When Y2Ni2Al [Immm] is calculated with DFT-r2SCAN, the mean atomic volume is 18.7 A^3/atom.
We ran DFT-r2SCAN on LiIrP2 [P63/mmc] and found that its enthalpy of formation is -0.64 eV per atom.
When CsTlHfO3 [Cmcm] is calculated with DFT-r2SCAN, the computed band-gap energy is 3.47 eV.
When cubic Laves phase HfW2 is calculated with DFT-PBE, the mean atomic volume is 18.4 A^3/atom. Measurements on HfW2 (Fd-3m) find a volume of 18.16 Å³/atom (diffraction).
When Ag2ZnZr2F14 [C2/m] is calculated with DFT-r2SCAN, the enthalpy of formation is -2.94 eV per atom.
When RbGa2NbO6 [P6322] is calculated with r2SCAN+rVV10, the net magnetic moment μ is 0.00 Bohr magnetons per atom.
We ran DFT-HSE06 on CsNbF6 [P63/mmc] and found that its computed smallest direct band-gap energy E_g,dir is 7.88 eV, its crystallographic density D_x is 2.35 g/cm^3 and its energy relative to the most stable decomposition products is 5 meV atom⁻¹.
We ran DFT-r2SCAN on AgScS2 [R3m] and found that its crystallographic density D_x is 4.32 g/cm^3, its energy relative to the most stable decomposition products is -7 meV atom⁻¹ and its cohesive energy is 4.63 eV per atom.